- CoN (space group F-43m), (110) surface, 6.0 Å film: vdW-DF-cx work function 5.1 eV
- TiW2NiGe8 (space group Pm): PET-OMat-S (machine-learned potential) bulk modulus 114 GPa
- S3Sb4Se3 (space group No. 10), two-dimensional structure, number of layers: 2: PBE+D3 ionization energy 5.3 eV
- GeS4Sb2, neutral S-on-Sb antisite defect (site 2 of 2) in a sheet, vs. pure elements, 28 atoms/cell: LDA (remark: doubtful: it includes the strain energy of another functional's geometry) formation energy 0.8 eV
- B82-AlZr2 (space group No. 194): PBEsol lattice constant a 4.861 Å, lattice constant c 5.862 Å; vs expt.: a = 4.894, c = 5.928 Å (Ni2In type)
- Ga2In3P3Sb2 (space group No. 8), neutral Ga-on-In antisite defect (next to 4 Sb), vs. pure elements, 30 atoms/cell: PBE formation energy -0.4 eV
- LaNb2O8Y (space group No. 5), neutral Nb self-interstitial, 24 atoms/cell: r2SCAN net spin moment of the cell 1 μB, largest spin moment on one atom 0.200 μB
- CaGeSr(100) (space group No. 62), film thickness 8.2 Å: PBE mean distance to the nearest neighbour 3.137 Å, distance between the film's outermost nuclei 7.216 Å, shortest distance between two atoms 2.965 Å
- C5NNb8 (space group No. 65): LDA density of states within about 0.4 eV of the Fermi level 0.419 states/eV per atom, energy of mixing from Nb4N3 and Nb4C3 in the I4/mmm structure 3.119 meV/atom
- GaH3 (space group Fd-3m): PBE bulk modulus 32 GPa
- VSnSSe3 (space group Cm), sheet, 2 layers: PBE net magnetic moment 0.1 μB/atom
- Ge2V(0001) (space group No. 180), film thickness 4.4 Å: PBEsol density of states within about 0.2 eV of the Fermi level 0.940 states/eV per atom
- Al2BLaRu2 (space group No. 123), neutral Ru-on-Al antisite defect, 24 atoms/cell: optB88-vdW density of states within about 0.4 eV of the Fermi level 0.533 states/eV per atom
- AsPTa2 (space group No. 44): MACE-MPA-0 (machine-learned potential) bulk modulus 202 GPa
- tetragonal AsMn2(001), film thickness 12.6 Å: PBE work function 3.6 eV
- 2H-MoS2 (space group No. 194), In at the Mo position, 1-in-8 replacement: PBEsol theoretical widest gap near the Fermi level 0.415 eV, theoretical gap between filled and empty levels 0.000 eV
- rock-salt HRb(110), film thickness 12.6 Å: optB86b-vdW theoretical smallest direct gap 2.446 eV; vs expt.: bulk HRb (Fm-3m): optical gap = 4.91 eV (at an unstated temperature, by optical transmission)
- NaCl-type BaSe(001), film thickness 16.4 Å: PBEsol+SOC ionization energy 4.1 eV; vs expt.: BaSe (cubic, Fm-3m): ionisation energy = 4.7 eV (298 K, photoelectric threshold)
- Ga3InS2Se2 (space group No. 156), neutral missing Se atom (site 2 of 2), vs. pure elements, 32 atoms/cell: LDA (remark: doubtful: it includes the strain energy of another functional's geometry) formation energy 3.0 eV
- cuprite Cu2O(111), film thickness 9.8 Å: LDA ionization energy 5.3 eV; vs expt.: ionisation energy = 5.78 eV ((111) face, 90 K, 6 eV laser photoemission)
- ilmenite-type NaNbO3 (space group R-3), neutral Nb-on-Na antisite, 40-atom cell, from the pure elements: PBEsol formation energy 3.1 eV
- MoS4W, two-dimensional structure: GFN1-xTB (tight binding) (remark: doubtful: the cell and its end members may not have kept one structure) energy of mixing from MoS2 and WS2 as such sheets -4.229 meV/atom
- luzonite-type InGa3P4 (space group P-43m): GLLB-SC hole mass (harmonic mean over directions) 0.241 m_e
- CdZn2S2Se (space group I-4m2): Stillinger-Weber (force field) volume 23 Å³/atom
- LuO8Ta2Y (space group No. 3), neutral Lu self-interstitial, vs. pure elements, 24 atoms/cell: optB88-vdW (remark: doubtful: it includes the strain energy of another functional's geometry) formation energy 3.0 eV
- rock-salt TiN (space group Fm-3m), (110) surface, 4.5 Å film: PBE work function 3.3 eV; vs expt.: TiN (Fm-3m): work function = 4.7 eV
- B2 RuSc(110) (space group No. 221), film thickness 9.0 Å: PBEsol surface energy 2.1 J/m2
- MoRu(11-20) (space group No. 187), film thickness 5.5 Å: PBEsol density of states within about 0.2 eV of the Fermi level 1.145 states/eV per atom
- ClK(110), film thickness 11.0 Å: r2SCAN surface energy 0.3 J/m2; vs expt.: ClK (Fm-3m): mean surface energy = 0.11 J/m² (298 K)
- GaIn3P4 (space group No. 115), neutral Cu in an interstitial position, +1.6% biaxial strain in the (001) plane of the ordered structure, 32-atom supercell: LDA theoretical gap between filled and empty levels 0.000 eV
- Mn2Pt3Ni3 (space group P4mm), neutral Mn-on-Ni antisite (next to 4 Mn, 6 Ni and 2 Pt), 32-atom cell, from the pure elements: PBEsol formation energy 0.6 eV
- ScInN2 (space group P2/m), S substituting for N (site 3 of 4), 1 in 12: r2SCAN substitution energy 1.9 eV